DFT results

triclinic C6H10Cl4N4Pt in P-1 (at 3 GPa) was studied in M05, where its calculated minimum direct energy gap equals 5.336 eV.
InPO in C2/m was studied in r2SCAN, where its calculated minimum direct energy gap equals 1.414 eV.
Within TPSS, trigonal MoSiGe in P3_212 (+1.5% biaxial strain in the (11-20) plane, other dimensions held) (remark: doubtful: the gap is so narrow that the bands may be crossed or inverted) is found to have a calculated minimum direct energy gap of 0.425 eV.
Within B1WC, tetragonal Na2AgBiS4 in I-4 is found to have a calculated minimum direct energy gap of 1.612 eV.
Within HSE06+D3, SiH4 in C2/c is found to have a calculated minimum direct energy gap of 7.979 eV and a 50th-percentile optical transition energy of 10.05 eV.
monoclinic C7H8S in P2_1 (at 4 GPa) was studied in SCC-DFTB+LJ (tight binding), where its calculated minimum direct energy gap equals 4.233 eV.
trigonal In2BN3 in P3m1 was studied in r2SCAN0, where its calculated minimum direct energy gap equals 2.130 eV.
Within LDA, triclinic Hf2ZrSnS8 in P1 is found to have a calculated minimum direct energy gap of 0.653 eV.
Within PBE0-1/3, triclinic C4H5IN2O in P-1 (at 8 GPa) is found to have a calculated minimum direct energy gap of 5.694 eV.
An atomically thin sheet of W2S2SeTe was studied in HSE06, where its calculated minimum direct energy gap equals 1.909 eV.
Within HSE06@PBE, trigonal PbCdS2 in P3m1 is found to have a calculated minimum direct energy gap of 2.506 eV.
Within HSE06@PBE, K2PtBr6 in P4/mnc is found to have a calculated minimum direct energy gap of 2.415 eV.
monoclinic ScO2 (scandium dioxide) in C2/m (+1.2% biaxial strain in the (001) plane) was studied in BLYP, where its calculated minimum direct energy gap equals 3.572 eV.
As measured, unstrained AgGaS2 (I-42d) has a band gap of 2.7 eV. trigonal AgGaS2 (silver gallium disulfide) in P3m1 (+3% uniaxial strain along [11-20]) was studied in GW (G0W0 from HSE06), where its calculated minimum direct energy gap equals 2.011 eV.
Within DD-RSH-CAM, Cs4BiAsO5 in Cm (on the lattice of Cs4BiSbO5) is found to have a calculated minimum direct energy gap of 4.898 eV and a 50th-percentile optical transition energy of 11.00 eV.
trigonal Ca2H3Br in P-3m1 (+1.6% uniaxial strain along [0001], other dimensions held) was studied in r2SCAN, where its calculated minimum direct energy gap equals 2.572 eV.
Within M06-SX, monoclinic SnSb2O6 in C2/c (-2.4% biaxial strain in the (001) plane) is found to have a calculated minimum direct energy gap of 0.813 eV.
Within HSE06, cubic YNiSb in F-43m (-1.6% biaxial strain in the (001) plane) is found to have a calculated minimum direct energy gap of 1.523 eV.
orthorhombic KCu2AsO4 in I222 was studied in HSE12s, where its calculated minimum direct energy gap equals 2.783 eV.
rhombohedral In4Al3Sb7 in R3m (R3m order with 29% unlike pairs) was studied in HSE06, where its calculated minimum direct energy gap equals 0.940 eV.
trigonal Mg2SiS4 in P-3m1 (+2% uniaxial strain along [11-20], other dimensions held) was studied in SCAN+rVV10, where its calculated minimum direct energy gap equals 2.705 eV.
Within evGW0@r2SCAN, monoclinic La2Si2O7 (lanthanum pyrosilicate) in C2/m is found to have a calculated minimum direct energy gap of 7.575 eV.
tetragonal AgCu2PTe4 in I-42m was studied in PBE0 (remark: doubtful), where its calculated minimum direct energy gap equals 1.460 eV.
Within GW (G0W0 from r2SCAN), CdHg3Mg4S2Se6 in Cm is found to have a calculated minimum direct energy gap of 1.098 eV.
Within GW (G0W0 from PBE), Cu2ZnCdGa2S6 in P1 (+2.4% biaxial strain in the (001) plane) is found to have a calculated minimum direct energy gap of 0.874 eV.
In the lab, MgZn2O3 (alloy, P63mc) shows a band gap of 3.99 eV (film, optical transmission). Within evGW0@PBEsol, MgZn2O3 in P3m1 is found to have a calculated minimum direct energy gap of 3.245 eV.
Pb2STe in Amm2 was studied in r2SCAN+rVV10, where its calculated minimum direct energy gap equals 0.879 eV.
Within r2SCAN, NaCuC2 in P4/mmm is found to have a calculated minimum direct energy gap of 1.169 eV.
Within DD-r2SCANH, rhombohedral Ba3SeO6 in R-3 is found to have a calculated minimum direct energy gap of 5.772 eV.
triclinic Ag2InAlSSe3 in P1 was studied in WC, where its calculated minimum direct energy gap equals 0.606 eV.
triclinic C7H10O5 in P1 (at 4 GPa) was studied in r2SCAN+D3(BJ), where its calculated minimum direct energy gap equals 5.271 eV.
rhombohedral Cd3Be5Se4Te4 in R3m was studied in HSE06, where its calculated minimum direct energy gap equals 1.136 eV.